{"formula": "NiPt", "sg": "P-6m2", "case": "+3.6% uniaxial strain along [0001]", "xc": "vdW-DF-C09", "remark": "doubtful", "strain energy E_s [meV per atom]": 15.54}
{"formula": "monoclinic Ge1 Si1 W1", "sg": "#8", "case": "uniaxially strained by +1% along [010]", "xc": "r2SCAN meta-GGA", "lattice parameter along the a axis [angstrom]": 12.21, "b-axis length [angstrom]": 4.670, "cell length c [angstrom]": 4.606, "density [g/cc]": 10.98, "⟨d_NN⟩ [angstrom]": 2.616, "smallest first-neighbour distance of tungsten [angstrom]": 2.613}
{"formula": "monoclinic Ge1 O8 Sn3", "sg": "#3", "xc": "DFT (PBEsol)", "E_f [eV atom⁻¹]": -1.74}
{"formula": "tetragonal F2 Sn1", "sg": "#136", "xc": "HSE06@PBE", "theoretical minimum direct band gap [eV]": 3.849}
{"formula": "tetragonal Nb1 O6 Ru1 Sr2", "sg": "#87", "case": "under biaxial strain of +1.6% in the (001) plane", "xc": "revPBE", "electronic density of states near the Fermi level (within about 0.2 eV) [states/eV per atom]": 0.323, "electron spin polarization in an energy window around E_F [%]": -82.69, "largest local spin magnetic moment μ_spin [μ_B]": 0.677}
{"formula": "hexagonal Ge1 Si1", "sg": "#187", "measured": "Si0.5Ge0.5 (diamond-type random alloy, Fd-3m): highest zone-centre phonon 490 cm⁻¹ (film, 300 K, Raman scattering)", "xc": "AM05", "remark": "without LO-TO splitting", "ω_max(Γ) [cm^-1]": 462}
{"formula": "rhombohedral Cd2 S3 Se2 Zn3", "sg": "#160", "case": "uniaxially strained by -3% along [0001]", "xc": "r2SCAN meta-GGA", "strain averaged over the two transverse directions [%]": 0.936}
{"formula": "rhombohedral Cd2 Li2 N1 P1", "sg": "#160", "xc": "DFT (PBEsol)", "theoretical bandgap [eV]": 0.00}